Simulation summary

We ran PBEsol on LuYAl2O6 (P4/mmm) and found that its elastic stiffness constant C$_{13}$ is 120.9 GPa, its elastic stiffness constant C$_{33}$ is 414.3 GPa and its elastic stiffness constant C$_{44}$ is 149.3 GPa.
We ran PBEsol on tetragonal HfH$_2$ and found that its elastic stiffness constant C$_{13}$ is 127.5 GPa, its elastic stiffness constant C$_{33}$ is 181.0 GPa, its elastic stiffness constant C$_{44}$ is 41.45 GPa, its Poisson's ratio ν$_H$ in the Hill approximation is 0.397, its longitudinal wave velocity of the polycrystalline aggregate is 4.150 km s⁻¹ and its shear sound speed (polycrystalline) is 1.715 km s⁻¹.
We ran rVV10 on ScGe2SbTe5 (P3m1) and found that its elastic stiffness constant C$_{13}$ is 27.13 GPa, its elastic stiffness constant C$_{33}$ is 66.02 GPa and its elastic stiffness constant C$_{44}$ is 25.87 GPa.
When B2 CoAl (Pm$\bar{3}$m) is calculated with PBE, the elastic stiffness constant C$_{13}$ is 132.4 GPa, the elastic stiffness constant C$_{33}$ is 278.1 GPa and the elastic stiffness constant C$_{44}$ is 142.1 GPa.
We ran PBEsol on ScTiN$_2$ (P4/mmm) and found that its elastic stiffness constant C$_{13}$ is 117.2 GPa, its elastic stiffness constant C$_{33}$ is 529.4 GPa, its elastic stiffness constant C$_{44}$ is 186.6 GPa, its Poisson's ratio ν$_H$ in the Hill approximation is 0.199, its longitudinal wave velocity of the polycrystalline aggregate is 10.13 km s⁻¹ and its shear sound speed (polycrystalline) is 6.207 km s⁻¹.
When α-MoB2 (P6/mmm) is calculated with r2SCAN, the elastic stiffness constant C$_{13}$ is 235.2 GPa, the elastic stiffness constant C$_{33}$ is 397.1 GPa, the elastic stiffness constant C$_{44}$ is 152.5 GPa, the Poisson's ratio ν$_H$ in the Hill approximation is 0.271, the longitudinal wave velocity of the polycrystalline aggregate is 8.523 km s⁻¹ and the shear sound speed (polycrystalline) is 4.779 km s⁻¹.
Experiment gives SiO2 (P42/mnm) a C13 of 203 GPa (stishovite (rutile structure), 298 K), a C33 of 776 GPa (stishovite (rutile structure), 298 K), a C44 of 258 GPa (stishovite, Brillouin scattering), a Poisson's ratio of 0.204 (ultrasonic sound velocities) and a longitudinal speed of sound of 11.9 km/s (stishovite). When stishovite (SiO$_2$) (P4$_2$/mnm) is calculated with PBEsol, the elastic stiffness constant C$_{13}$ is 178.2 GPa, the elastic stiffness constant C$_{33}$ is 685.3 GPa, the elastic stiffness constant C$_{44}$ is 233.9 GPa, the Poisson's ratio ν$_H$ in the Hill approximation is 0.293 and the longitudinal wave velocity of the polycrystalline aggregate is 10.54 km s⁻¹.
When ordered NiS$_{0.5}$Se$_{0.5}$ (R$\bar{3}$m) is calculated with vdW-DF, the elastic stiffness constant C$_{13}$ is 85.83 GPa, the elastic stiffness constant C$_{33}$ is 151.7 GPa, the elastic stiffness constant C$_{44}$ is 60.10 GPa, the Poisson's ratio ν$_H$ in the Hill approximation is 0.336, the longitudinal wave velocity of the polycrystalline aggregate is 5.092 km s⁻¹ and the shear sound speed (polycrystalline) is 2.533 km s⁻¹.
We ran PBEsol on VNbC$_2$ (P4/mmm) and found that its elastic stiffness constant C$_{13}$ is 126.5 GPa, its elastic stiffness constant C$_{33}$ is 709.3 GPa, its elastic stiffness constant C$_{44}$ is 180.9 GPa, its Poisson's ratio ν$_H$ in the Hill approximation is 0.222, its longitudinal wave velocity of the polycrystalline aggregate is 9.398 km s⁻¹ and its shear sound speed (polycrystalline) is 5.616 km s⁻¹.
We ran PBEsol on TaRuNiAl (P4mm) and found that its elastic stiffness constant C$_{13}$ is 202.1 GPa, its elastic stiffness constant C$_{33}$ is 252.4 GPa, its elastic stiffness constant C$_{44}$ is 89.86 GPa, its orientationally averaged unscreened plasma frequency is 4.556 eV, its bare in-plane plasma frequency ω$_p$,ab is 4.636 eV and its Drude plasma frequency for light polarized along c is 4.392 eV.
When Cr2In (I4/mmm) is calculated with PBEsol, the elastic stiffness constant C$_{13}$ is 132.4 GPa, the elastic stiffness constant C$_{33}$ is 221.8 GPa, the elastic stiffness constant C$_{44}$ is 95.42 GPa, the Poisson's ratio ν$_H$ in the Hill approximation is 0.284, the longitudinal wave velocity of the polycrystalline aggregate is 5.869 km s⁻¹ and the shear sound speed (polycrystalline) is 3.224 km s⁻¹.
When Li$_4$SrTe$_2$Br$_2$ (P4/mmm) is calculated with PBE, the elastic stiffness constant C$_{13}$ is 12.20 GPa, the elastic stiffness constant C$_{33}$ is 39.35 GPa and the elastic stiffness constant C$_{44}$ is 2.37 GPa.
In experiments on S (amorphous, glassy), the Poisson's ratio is 0.379 (273 K). We ran PBE+D3(BJ) on S (P3$_1$21) and found that its elastic stiffness constant C$_{13}$ is 11.03 GPa, its elastic stiffness constant C$_{33}$ is 123.7 GPa, its elastic stiffness constant C$_{44}$ is 11.75 GPa and its Poisson's ratio ν$_H$ in the Hill approximation is 0.259.
When CuAlSSe (R3m) is calculated with PBEsol+D3(BJ), the elastic stiffness constant C$_{13}$ is 37.51 GPa, the elastic stiffness constant C$_{33}$ is 116.3 GPa and the elastic stiffness constant C$_{44}$ is 17.41 GPa.
When TaN (P6$_3$mc) is calculated with r2SCAN, the elastic stiffness constant C$_{13}$ is 215.0 GPa, the elastic stiffness constant C$_{33}$ is 549.1 GPa, the elastic stiffness constant C$_{44}$ is 57.32 GPa, the Poisson's ratio ν$_H$ in the Hill approximation is 0.364, the longitudinal wave velocity of the polycrystalline aggregate is 5.427 km s⁻¹ and the shear sound speed (polycrystalline) is 2.513 km s⁻¹.
When NbWC (P3m1) is calculated with PBEsol, the elastic stiffness constant C$_{13}$ is 180.3 GPa, the elastic stiffness constant C$_{33}$ is 510.4 GPa, the elastic stiffness constant C$_{44}$ is 139.8 GPa, the Poisson's ratio ν$_H$ in the Hill approximation is 0.262, the longitudinal wave velocity of the polycrystalline aggregate is 6.343 km s⁻¹ and the shear sound speed (polycrystalline) is 3.601 km s⁻¹.